LiYOS (P4/nmm); PET-MAD-S 1.6+D3(BJ) (machine-learned potential) (remark: without LO-TO splitting); highest zone-center phonon 573 cm⁻¹
MgLaPd2 (P4/mmm); WC (remark: doubtful); density of states within about 0.2 eV of the Fermi level 0.453 states/eV per atom
InNiAu2 (No. 119); SevenNet-0 (machine-learned potential); elastic constant C44 2.38 GPa; Poisson's ratio (Hill average) 0.486
NiSnO3 (R3c); HSE06 (remark: not the ground state); lowest optical phonon at the zone centre (negative if imaginary) 167.8 cm⁻¹
Rb2LiSb (F-43m); optB88-vdW; lowest optical phonon at the zone centre (negative if imaginary) 69.41 cm⁻¹
ordered InP0.875As0.125 (No. 216); PBEsol (remark: doubtful); mean lattice thermal conductivity at 300 K 38.18 W/(m K); mean lattice thermal conductivity at 300 K with a single isotope of each element 38.34 W/(m K)
Zn3InAlS6 (R3m); HSE06+D3(BJ); volume 19.7 Å³ per atom
CdAgICl2 (No. 8); PET-OMAD-S (machine-learned potential); volume 28.7 Å³ per atom
Sc2Se2Te (No. 71), lattice parameters set to Y2Se2Te values; DD-r2SCANH; theoretical smallest direct gap 2.389 eV
Mg2AlNbO6 (Fm-3m); SOGGA; theoretical band gap 1.59 eV
rutile PbO2, +1% isotropic strain within the (110) plane; LDA; theoretical band gap 0.00 eV; vs experiment: unstrained PbO2 (β, P42/mnm): optical gap 1.7 eV
Tl3SbS3 (No. 160); r2SCAN; theoretical smallest direct gap 1.785 eV
La2CdBaO5 (No. 71); r2SCAN+D3(BJ)-ATM; hole mass (harmonic mean over directions) 1.059 m_e
Al2Cd2Se5 (No. 164); HSE06+D3 (remark: without LO-TO splitting); highest zone-center phonon 472 cm⁻¹
α-CdSO4; r2SCAN; volume 12.2 Å³ per atom; vs experiment: volume 12.12 Å³/atom (diffraction)
TaZr5C2N4 (No. 187); PBEsol; elastic constant C33 555.4 GPa; elastic constant C44 124.0 GPa; Poisson's ratio (Hill average) 0.250; longitudinal speed of sound in a polycrystal 7.507 km/s; transverse speed of sound in a polycrystal 4.334 km/s; elastic Debye temperature 628.7 K